Relaxed structures from a DFT study of GaSb (F-43m) with Sn on 3.12% of the Sb sites (5.5×10²⁰ cm⁻³); periodic array of neutral dopants, at the undoped r2SCAN+rVV10 lattice

They can include metastable forms, forms that only their symmetry keeps from distorting, and reference structures, such as a clean host or a free molecule. Many lattices were held, and may come from another functional.

A doped cell (32 Ga, 31 Sb and 1 Sn atoms), relaxed in r2SCAN on the undoped crystal's lattice:
64
Lattice="12.2093 0 0 0 12.2093 0 0 0 12.2093" pbc="T T T"
Ga 3.054 3.041 0
Ga 0.005 6.113 0.001
Ga 9.169 9.156 0
Ga 6.097 12.205 0
Sb 1.516 1.523 1.527
Sb 7.634 1.521 1.525
Sb 4.58 4.576 1.526
Sb 10.688 4.575 1.526
Sb 1.545 7.632 1.525
Sb 7.634 7.631 1.526
Sb 4.579 10.666 1.526
Sb 10.687 10.694 1.526
Ga 0.005 9.156 3.044
Ga 3.054 12.205 3.045
Ga 6.107 3.047 3.052
Ga 0.007 3.052 3.056
Ga 3.051 6.101 3.055
Ga 9.162 6.104 3.052
Ga 6.11 9.16 3.056
Ga 9.158 12.203 3.056
Sb 4.58 1.522 4.58
Sb 10.688 1.522 4.58
Sb 1.529 4.576 4.581
Sb 7.634 4.576 4.58
Sb 4.581 7.63 4.58
Sb 10.688 7.63 4.58
Sb 1.529 10.681 4.581
Sb 7.635 10.68 4.582
Ga 9.162 3.047 6.108
Ga 3.051 3.051 6.105
Ga 0.006 6.101 6.105
Ga 6.107 6.104 6.108
Ga 3.055 9.156 6.116
Ga 9.16 9.158 6.106
Ga 0.003 12.206 6.116
Ga 6.11 12.203 6.105
Sb 1.543 1.522 7.635
Sb 7.634 1.522 7.634
Sb 4.58 4.576 7.634
Sb 10.688 4.576 7.634
Sb 1.516 7.63 7.634
Sb 7.634 7.631 7.635
Sb 4.58 10.695 7.634
Sb 10.69 10.665 7.636
Ga 0.003 3.04 9.16
Ga 6.11 3.052 9.162
Ga 3.055 6.112 9.16
Ga 9.159 6.101 9.162
Ga 0.033 9.18 9.188
Ga 6.097 9.156 9.16
Ga 3.03 12.181 9.185
Ga 9.171 12.206 9.158
Sb 4.58 1.523 10.67
Sb 10.688 1.522 10.699
Sb 1.529 4.576 10.684
Sb 7.634 4.577 10.685
Sb 4.579 7.631 10.699
Sb 10.688 7.63 10.671
Sn 1.527 10.686 10.684
Sb 7.634 10.682 10.684
Ga 9.158 3.051 12.207
Ga 6.109 6.102 12.206
Ga 3.026 9.185 12.181
Ga 0.028 12.182 12.188
